Experiment gives the (10-10) surface of ZnO (P63mc) an electron affinity of 4.6 eV (single crystal, (10-10) face, sputtered and annealed, extrapolated to time zero after annealing, ARUPS). PBEsol gives the (10-10) surface of wurtzite ZnO in P63mc (5.6 Å film) an EA of 4.6 eV. PBEsol gives a neutral Al vacancy (site 1 of 2) in Sc5Al3N8 in Cmm2 (32-atom cell) (remark: doubtful: the moment doesn't fit the electron count, so bands are partly filled on this k-mesh) a net μ_spin per cell of 0.676 μ_B and a maximum local spin moment of 0.076 μ_B. PBE predicts that N at a substitutional site in Ge (N doping level: 6.25%) has a unit-cell parameter a of 5.647 Å, an average nearest-neighbor distance at the 4-coordinate dopant site of 2.207 Å and a volumetric strain based on volume per atom of -6.059 %. PBE gives a Sc dopant on a Hf site (site 2 of 2) in Hf3Zr2C5 in C2/m (1-in-9 replacement) a density of states N(E) averaged over approximately EF ± 0.4 eV of 0.170 states/eV per atom. HSE06 predicts that Ge3Si(10-10) surface in P6_3mc (hydrogen-terminated film, 10.3 Å thick) has a calculated E_gap of 1.5 eV. PBE gives the (100) surface of NbW in Cmmm (11.2 Å film) a WF of 3.9 eV. HSE06@PBE predicts that tetragonal LiInO2(100) surface (8.7 Å thick) has a calculated minimum direct band gap of 3.492 eV. PBEsol predicts that TiGeN2O in Cc has a bulk modulus K of 82 GPa. PBE predicts that an Au dopant on a Pd site in PtPdSi in I-4m2 (1-in-8 replacement) (remark: doubtful: it includes the strain energy of another functional's geometry) has an energy of substitution of 1.4 eV. PET-OMat-S (machine-learned potential) predicts that InVC2 in R3m has a ΔEf of 0.6 eV atom⁻¹. HSE06@PBE gives an atomically thin sheet of BN in Fmm2 (1L) an ionization potential of 6.6 eV. PBEsol gives GaN(10-10) surface (11.2 Å thick) (remark: doubtful: it includes the strain energy of another functional's geometry) a surface energy of 1.9 J m⁻². As measured, WS2 (R3m) has an ionisation energy of 5.74 eV (film, 1 layer). LDA gives an atomically thin sheet of rhombohedral WS2 (1L) an ionization potential of 5.9 eV. SCAN predicts that the neutral Al self-interstitial in InGaAlP3 in P3m1 (simulation box of 24 atoms) (remark: doubtful) has a net μ_spin per cell of 0.221 μ_B and a maximum local spin moment of 0.016 μ_B. PBE gives Cd2MgZnS2Se2 in Fmm2 a longitudinal wave speed cL in a polycrystal of 4.225 km s⁻¹, a polycrystalline transverse sound velocity of 2.083 km s⁻¹ and a Debye temperature ΘD from the average sound velocity of 236.5 K. PBE gives Cd2AlIn3O8 in R-3m a ρ of 6.348 g cm⁻³, an average nearest-neighbor distance ⟨dNN⟩ of 2.086 Å, a unit-cell parameter a of 6.506 Å, a lattice parameter c of 15.51 Å, an In–neighbour distance averaged over the 6 closest atoms of 2.202 Å and an Al–neighbour distance averaged over the 6 closest atoms of 1.998 Å. rev-vdW-DF2 gives a Sb dopant on a Se site (next to 3 Zr) in ZrMoSe2Te2 in P3m1 (Sb doping level: 25%) a density of states N(E) averaged over approximately EF ± 0.4 eV of 0.476 states/eV per atom. PBE gives BiSb in P2_1/m a volume per atom of 35 A^3/atom. HSE06@PBE gives B2NP(11-20) surface in R3m (8.7 Å thick) an ionization potential of 5.2 eV. r2SCAN gives the (110) surface of HfZrO4 in I41/a (5.4 Å film) an EA of 2.3 eV. optB88-vdW gives the (11-20) surface of NiCu in P-6m2 (6.2 Å film) a density of states N(E) averaged over approximately EF ± 0.2 eV of 1.025 states/eV per atom. PBE gives a Ga dopant on a Si site (site 1 of 3) in W3MoSi8 in C2/m (1-in-24 replacement) a density of states N(E) averaged over approximately EF ± 0.4 eV of 0.163 states/eV per atom. rev-vdW-DF2 predicts that a Mn dopant on a Ti site in beta-TiCl3 (1-in-6 replacement) has a unit-cell parameter a of 6.167 Å, a lattice parameter c of 5.762 Å, an average nearest-neighbor distance at the 6-coordinate dopant site of 2.489 Å and a volumetric strain based on volume per atom of 1.583 %. LDA (VWN) gives a (100)-cut slab of TiSi (~11 Å thick, outermost Ti replaced by Ta) (remark: doubtful) a density of states N(E) averaged over approximately EF ± 0.2 eV of 0.638 states/eV per atom. r2SCAN gives TiNb2MoN4 in P3m1 a unit-cell parameter a of 2.907 Å and a lattice parameter c of 11.33 Å. PET-OMAD-S (machine-learned potential) gives the (100) surface of TaAs2 in C2/m (4.1 Å film) a surface energy of 1.2 J m⁻². LDA predicts that a neutral Hg-on-Cd antisite defect (site 2 of 2) in Cd2HgZnTe4 in P3m1 (simulation box of 32 atoms) has a calculated HOMO-LUMO gap of 0.065 eV. PET-OMat-S+D3(BJ) (machine-learned potential) predicts that wurtzite GaSb(11-20) surface in P6_3mc (6.5 Å thick) has a surface energy of 0.6 J m⁻². LDA gives a sheet of Sb4S3Te3 in Cm (1 layer) (remark: doubtful) an EA of 5.2 eV. PET-MAD-S 1.6 (machine-learned potential) gives Ti2ZnSi in Pmmm a volume per atom of 15 A^3/atom. PBEsol gives In2AlAs2Sb(11-20) surface in P3m1 (8.7 Å thick) an ionization potential of 4.9 eV. LDA predicts that a neutral Ge vacancy defect in GeSb2Te4 in R3m (28-atom simulation cell, with respect to the elemental phases) (remark: doubtful: it includes the strain energy of another functional's geometry) has a formation enthalpy of 1.3 eV.